Calculated properties

| Compound | Space group | Case | observed | Functional | Remark | Result |
|---|---|---|---|---|---|---|
| GaAlNAs | R3m | neutral Ga-site vacancy, 28-atom simulation cell | - | PBEsol | - | DOS near E_F (about ±0.4 eV) 0.176 states/eV per atom |
| Fe5Co4Ni | P4/mmm | - | - | r²SCAN | - | DOS near E_F (about ±0.2 eV) 0.641 states/eV per atom; spin polarization P close to the Fermi level -56.29 %; highest spin magnetic moment among all atomic sites 3.053 μ_B |
| 15R-ZnS | R3m | - | ZnS (phase not stated): band gap 3.54 eV (bulk) | PBEsol+D3(BJ) | - | calculated E_gap 2.12 eV |
| MoW3S8 | R3m | sheet, 1 layer | Mo0.25W0.75S2 (alloy, P63/mmc): optical gap 1.9 eV (1 layer, reflectance contrast at room temperature) | PBEsol | - | calculated minimum direct energy gap 1.809 eV |
| AlH3 (010) | Pnnm | 7.3 Å slab | - | SevenNet-0+D3(BJ) (machine-learned potential) | doubtful: the cells may differ in a second way, such as a distortion that only some of them made, so their differences needn't come from the stated change | specific surface energy 0.38 J/m^2 |
| TaSiC2 | P-4m2 | - | - | BLYP | doubtful: it includes the strain energy of another functional's geometry | SiC–TaC mixing energy (F-43m endmembers as reference) 384.0 meV/atom |
| 1T-PtSSe | - | sheet, 3L | - | r2SCAN+rVV10 | - | calculated E_gap 0.00 eV |
| Li4Cl3I | R-3m | - | - | PBE | - | unit-cell parameter a 3.827 Å; cell length c 37.08 Å; calculated density 2.764 g/cc; mean nearest-neighbor separation 2.668 Å; mean nearest-neighbour (NN) distance of iodine for a coordination number of 6 2.883 Å |
| TiVRuC | P-3m1 | B substituting for C (next to 6 Ti), site fraction 1/8 | - | PBEsol | - | unit-cell parameter a 2.895 Å; cell length c 12.95 Å; average bond length at the dopant site (6 nearest neighbors) 2.123 Å; change in average atomic volume 0.580 % |
| Al2PAs | P3m1 | - | - | r²SCAN | - | mean atomic volume 21.6 A^3/atom |
| Zn5S2Se2Te (100) | I-4m2 | 4.0 Å slab | - | PBE | - | specific surface energy 0.24 J/m^2 |
| CuPt-type InAlP2 (11-20) | - | 8.0 Å slab | - | PBEsol | - | ionization potential 5.56 eV |
| TaNbCr4 | F-43m | Zr substituting for Ta, site fraction 1/4 | - | optB88-vdW | - | substitution energy 0.16 eV |
| InGaSe2 | P6_3mc | sheet, 4L | - | optB88-vdW | - | average electron effective mass 0.14 m_e |
| MgScGaO4 | R3m | neutral Mg-on-Ga antisite, 28-atom simulation cell | - | PBE | - | total spin magnetic moment of the cell 1 μ_B; highest spin magnetic moment among all atomic sites 0.225 μ_B |
| rutile HfO2 | - | - | HfO2 (phase not stated): formation enthalpy -273.6 kcal/mol (298.15 K, combustion calorimetry) | MACE-MPA-0+D3(BJ) (machine-learned potential) | - | formation enthalpy -3.76 eV per atom |
| Ga3AlP2As2 | Cm | - | - | PBEsol | - | unit-cell parameter a 13.02 Å; cell parameter along the b axis 3.928 Å; cell length c 6.802 Å; calculated density 4.344 g/cc; mean nearest-neighbor separation 2.382 Å; β angle of the conventional unit cell 100.0 degrees |
| AlB2P2As | Imm2 | Si substituting for Al, site fraction 1/5 | - | PBE+D3(BJ) | - | calculated largest E_g near the Fermi energy 0.353 eV; calculated HOMO-LUMO gap 0.000 eV |
| CuMnSb | I-4m2 | Cd substituting for Sb, 1 in 8 | - | PBEsol | - | unit-cell parameter a 4.246 Å; cell length c 5.891 Å; average bond length at the dopant site (4 nearest neighbors) 2.605 Å; change in average atomic volume -0.688 % |
| BaHCl | - | (100) film, t ≈ 9 Å, outermost Ba atoms replaced with Ca | - | LAK | - | EA 1.83 eV |
| ScVSi2 | Pmn21 | (100) surface, 5.4 Å film | - | WC | doubtful: it includes the strain energy of another functional's geometry | specific surface energy 1.90 J/m^2 |
| GaN (10-10) | - | 8.3 Å slab | GaN (P63mc): ionisation energy 7.5 eV (p-type; sum of electron affinity and band gap) | r²SCAN | - | ionization potential 5.93 eV |
| W3Mo2 | Fmmm | - | - | PBE | - | formation enthalpy 0.00 eV per atom |
| Cs2AgInBr3Cl3 | Fmm2 | neutral Cl-site vacancy (4-fold site), 30-site supercell, all Δμ = 0 relative to the elemental phases | - | PBE | - | formation energy E_f 1.81 eV |